DFT results

compound	symmetry	system	method	remark	result	experiment
NaIrO₂	R3̄m	-	r²SCAN	-	heat of formation -1.15 eV per atom	-
Li6Al	R-3m	-	r²SCAN	-	net magnetization 0.00 μ_B/atom	-
lithium ytterbium oxide	I4₁/amd	-	r²SCAN	the magnetic order is undecided	net magnetization 0.25 μ_B/atom	-
PdIn₂	Fm3̄m	(1 1 0) face	r2SCAN+rVV10	-	electron work function 4.43 eV	-
cubic boron phosphide	-	-	r2SCAN's harmonic phonons, and in part a learned potential's expansion of a structure that it relaxed and DFT didn't	-	ΔEg(ZPR) with r²SCAN phonons -97 meV; Eg(300 K) − Eg(static) with r2SCAN phonons -114 meV; dE_g/dT near 300 K (r2SCAN phonons) -0.125 meV/K	-
In2SeS	R3m	-	r2SCAN+rVV10	-	volume per atom 27.9 Å^3/atom	-
MgZn₂Se₃	Cc	start: r²SCAN	G0W0@r2SCAN	-	Eg,dir − Eg (G0W0 on r2SCAN) 0.00 eV	-
β-sodium gallate	-	(0 1 0) face, atoms: as cut	band alignment in G0W0 (on r2SCAN's bands)	-	G₀W₀ ionisation potential (IP) 8.39 eV; E_vac − E_CBM (G_0W_0) 2.56 eV	-
phosphorus	C2/m	(1 1 0) face	r2SCAN+rVV10	-	E_surf 0.14 J/m^2	-
ErPd3Zn2	P63/mmc	-	r²SCAN	-	volume per atom 16.6 Å^3/atom	-
Tb₄Sb₃Te	Pm3̄m	-	r2SCAN+rVV10	-	bulk modulus 69 GPa	-
Cu₅Al	P6̄2m	-	r²SCAN	-	density ρ 8.05 g/cm³; energy above the lowest-energy combination of other phases -1 meV/atom; cohesive energy per atom 3.98 eV per atom; Fermi-level density of states 0.27 per eV per atom	-
Ba₄Fe₄O₁₁	P1	-	HSE06	-	theoretical minimum vertical gap between the valence and conduction bands 1.89 eV	-
CeIrAsN	P4/nmm	-	r²SCAN	-	volume per atom 17.2 Å^3/atom	-
Ti8Si	C2/m	(11-3) surface	PBEsol	-	E_surf 2.05 J/m^2	-
SrPt₂As₂	P2₁/c	-	r²SCAN	-	bulk modulus 104 GPa	-
Zn8InGa15O32	R-3m	-	r2SCANh	-	heat of formation -2.02 eV per atom	-
ordered Mg₀.₅Zn₀.₅SnAsP	C2	-	HSE06	-	theoretical minimum vertical gap between the valence and conduction bands 1.34 eV; theoretical band gap including spin-orbit coupling 1.27 eV	-
LiScBr4	P2/c	-	r2SCAN+rVV10	-	volume per atom 26.6 Å^3/atom	-
KScS₂	R3̄m	(101̄4) face	r2SCAN+rVV10	-	electron affinity χ from a semilocal functional 2.82 eV; VBM depth below vacuum (semi-local functional) 4.91 eV	-
PbZrO₄	I4₁/a	(0 0 1) face	the study of adsorption in HSE06 (starting from r2SCAN's structures)	-	ΔE_H* (HSE06) -1.54 eV	-
Nb₆RuZn	P4/mmm	-	r²SCAN	-	density ρ 8.83 g/cm³; energy above the lowest-energy combination of other phases 119 meV/atom; cohesive energy per atom 5.86 eV per atom; Fermi-level density of states 1.00 per eV per atom	-
Zr₅Sn₃Si	P6₃/mcm	(101̄0) face	r²SCAN	-	electron work function 4.31 eV	-
Ti7RuS24	P1	-	r2SCAN+rVV10	-	maximum local moment m_max 0.95 μ_B; saturation magnetization 0.04 T	-
Sr3(BO3)P	P63/mmc	-	r²SCAN	-	volume per atom 19.1 Å^3/atom	volume = 19.02 Å³/atom (diffraction)
Hg₃Cd₁₁	Immm	-	r²SCAN	-	heat of formation 0.03 eV per atom	-
AgAlSnSe₄	I4̄	-	HSE06	-	theoretical bandgap 2.10 eV	AgAlSnSe4 (tetragonal): band gap = 1.85 eV
PZO	Amm2	-	r²SCAN	-	density ρ 7.84 g/cm³; energy above the lowest-energy combination of other phases 41 meV/atom; cohesive energy per atom 6.11 eV per atom	PbZrO3 (Pbam): density = 8.3 g/cm³
Hf24SnGe7O64	P-42m	-	HSE06	-	theoretical bandgap 6.15 eV	-
ScIn28Ga3O48	P-1	(1-11) surface	r²SCAN	-	E_surf 1.02 J/m^2	-
NaLiBeF4	Pnma	-	r²SCAN	-	density ρ 2.54 g/cm³; energy above the lowest-energy combination of other phases -1 meV/atom; cohesive energy per atom 4.72 eV per atom	-
Mg₃Ir₅B₂	P4/mbm	-	r²SCAN	-	net magnetization 0.00 μ_B/atom	-